Q: What does DFT (r2SCAN) give for BiSbO<sub>2</sub>Te<sub>2</sub> in Cmmm, orthorhombic (at p = 6 GPa)?
A: The average DOS within approximately ±0.2 eV of the Fermi level is 0.299 states/eV per atom.

Q: What does DFT (PBE) give for nickel monosilicide in P6<sub>3</sub>/mmc, hexagonal (hexagonal wurtzite as starting point)?
A: The heat of formation is -0.02 eV atom⁻¹.
Measurements on NiSi (Pnma) find a formation enthalpy of -86.3 kJ/mol, or -0.447 eV/atom.

Task: estimate the DFT (LDA) result for Si<sub>6</sub>C<sub>5</sub>Ge in P3m1, trigonal (remark: doubtful).
Answer: average DOS within approximately ±0.4 eV of the Fermi level 0.155 states/eV per atom

Task: estimate the RPBE result for Sc2FeAlO6 in P4/mmm (at 12 GPa).
Answer: average DOS within approximately ±0.2 eV of the Fermi level 0.300 states/eV per atom, spin polarization around the Fermi energy -55.13 % and largest atomic spin magnetic moment 1.429 μ_B

Task: estimate the DFT (LDA) result for SiGe in Imm2.
Answer: K<sub>0</sub> 86 GPa

Task: estimate the SevenNet-l3i5 (machine-learned potential) result for the lithium tin carbide LiSn<sub>2</sub>C<sub>4</sub> in Amm2, orthorhombic (remark: doubtful: it includes the strain energy of another functional's geometry).
Answer: heat of formation 0.61 eV atom⁻¹

Task: estimate the MACE-MPA-0 (machine-learned potential) result for the scandium titanium selenide Sc<sub>2</sub>Ti<sub>2</sub>Se<sub>7</sub> in C2/m, monoclinic.
Answer: mean atomic volume 28.3 Å^3/atom

Task: estimate the PET-OMat-S (machine-learned potential) result for BP in P63/mmc.
Answer: mean atomic volume 10.4 Å^3/atom
In experiments on BP (F-43m), the volume is 11.68 Å³/atom (diffraction).

Task: estimate the DFT (PBEsol) result for fcc La in Fm-3m.
Answer: K<sub>0</sub> 26 GPa
Experimentally, La (Fm-3m) has a bulk modulus of 24.8 GPa (fcc).

Q: What does DFT (r2SCAN) give for Pb<sub>2</sub>HgTeO<sub>6</sub> in Fm-3m, cubic?
A: The heat of formation is -1.00 eV atom⁻¹.

Task: estimate the MACE-MPA-0 (machine-learned potential) result for SrLaCuO4 in Fmm2.
Answer: mean atomic volume 13.5 Å^3/atom

Task: estimate the HSE03 result for barium iron niobate in P4/mmm, tetragonal (remark: not the ground state).
Answer: largest atomic spin magnetic moment 4.206 μ_B